Calculated properties

compound & symmetry & case & method & calculated direct band gap [eV] & observed \\
\hline
Al$_2$Se$_3$ & Cc & -2% biaxial strain in the (001) plane & r2SCAN & 2.566 & unstrained Al2Se3 (Cc): band gap 3.1 eV \\
LaBiAl2O6 & Imm2 & +3% uniaxial strain along [100], other dimensions held & RS-DDH+SOC & 5.014 & - \\
alpha-cristobalite GaPO$_4$ & - & - & HSE06 & 6.612 & GaPO4 (P3121): band gap 7.1 eV \\
LiAlTe$_2$ & P3m1 & - & HSE03 & 1.659 & - \\
GaAlB2N4 & R3m & +2% biaxial strain in the (0001) plane & mBJ & 4.456 & - \\
MgZrIrGa & F-43m & - & vdW-DF & 1.081 & - \\
TiSiO$_4$ & F$\bar{4}$3m & - & r²SCAN0 & 7.322 & - \\
InAlSb$_2$ & P3m1 & - & HSE06 & 0.955 & - \\
RbAu$_3$Te$_2$ & P$\bar{3}$m1 & - & DD-RSH-CAM & 3.402 & - \\
MgZn$_4$S$_3$Se$_2$ & R3m & +2.4% uniaxial strain along [1-100] & GW (G0W0 from r²SCAN) & 2.898 & - \\
InAl2P2Sb & Cm & - & TPSSh & 1.677 & - \\
InF & I4/mmm & - & B1WC & 2.645 & - \\
2H-WSe$_2$ & - & +1.8% shear strain between [11-20] and [0001] & HSE12 & 2.089 & unstrained WSe2 (2H, P63/mmc): smallest direct gap 1.73 eV \\
BaNiF$_6$ & R$\bar{3}$m & - & r²SCAN+rVV10 & 2.209 & - \\
NaSrGaF6 & P312 & - & DD-r²SCANH & 12.67 & - \\
InAl3O6 & R-3 & - & ωB97X & 10.88 & - \\
B3 BeSe & - & +1% biaxial strain in the (001) plane, other dimensions held & DSH+SOC & 5.635 & unstrained BeSe (zincblende, F-43m): smallest direct gap 5.5 eV (direct gap at zone centre) \\
Sr2TiZrO6 & C2/m & - & HSE06 & 4.252 & - \\
Ba$_2$ZnH$_6$ & P$\bar{3}$m1 & - & WC & 1.469 & - \\
Ga$_3$SbN$_2$ & Cmc2$_1$ & - & HSE06 & 2.026 & - \\
ZrSe2 & R-3m & +1.5% biaxial strain in the (0001) plane & LDA & 1.034 & unstrained ZrSe2 (P-3m1): smallest direct gap 1.61 eV \\
CaTlSeI & R3m & - & rVV10 & 2.261 & - \\
LiBiSSe & R3m & - & GW (G0W0 from r²SCAN) & 1.941 & - \\
Mg$_2$SeTe & I$\bar{4}$2d & +2.4% biaxial strain in the (001) plane, other dimensions held & PBE0-1/3+SOC & 3.956 & - \\
TlHHfF$_6$ & P1 & - & HSE06 & 7.062 & - \\
ZrP$_2$O$_6$F$_2$ & P$\bar{3}$m1 & - & TASK & 5.668 & - \\
In$_2$Al$_2$As$_3$P & Amm2 & - & HSE06 & 1.662 & - \\
PbBr$_3$ & C2/m & +1.12% shear strain between [100] and [010] & rVV10 & 1.713 & - \\
Sr$_2$Au$_2$SSeF$_2$ & P4mm & - & r2SCAN & 0.676 & - \\
Mg$_2$V$_2$O$_7$ & C2/m & - & HSEsol & 4.304 & - \\
AuC$_2$N$_3$ & Cmcm & - & rev-vdW-DF2 & 2.188 & - \\
Al$_2$SiTe & I$\bar{4}$2d & - & PBEsol & 0.916 & - \\